First-principles data

Within HSE06@PBE, a two-dimensional crystal of Re3Te2Se2Br is found to have a computed minimum direct band gap of 1.710 eV. Fe6HgSi4 (R-3m, no. 166) was studied in DFT (PBE), where its magnetic moment equals 0.00 μ_B/atom. ordered Cd0.8Hg0.2Te (Imm2, no. 44) (uniaxial [100] strain of +1.5%, laterally clamped) was studied in DFT-LDA, where its computed minimum direct band gap equals 0.317 eV. Experiment gives unstrained Cd0.8Hg0.2Te (alloy, F-43m) a band gap of 1.05 eV (300 K, optical transmission). Ti3CrMo2N6 (P-6, no. 174) ((0001) in-plane biaxial strain of +1.5%) was studied in SevenNet-0 (machine-learned potential), where its strain energy equals 4.936 meV per atom and its mean in-plane stress σ_∥ (positive = tensile) equals 5.000 GPa. ScInGaN3 (Cm, no. 8) was studied in DFT-LDA (remark: doubtful), where its hole effective mass m_h* harmonically averaged over directions equals 0.506 m0. NaCuO (I4/mmm, no. 139) (uniaxial strain ε = -1.5% along [100]) was studied in CHGNet 0.3.0+D3(BJ) (machine-learned potential), where its strain energy equals 0.475 meV per atom and its uniaxial stress (tension positive) equals -0.688 GPa. Within DFT (PBE), scandium aluminate (I4/mcm, no. 140) is found to have an atomic volume of 9.6 Å^3/atom. In the lab, ScAlO3 (Pnma) shows a volume of 9.30 Å³/atom (diffraction). Within DFT (PBEsol), Mg4SnSiO8 (F-43m, no. 216) ((001) in-plane biaxial strain of -0.8%) is found to have an atomic volume of 10.3 Å^3/atom.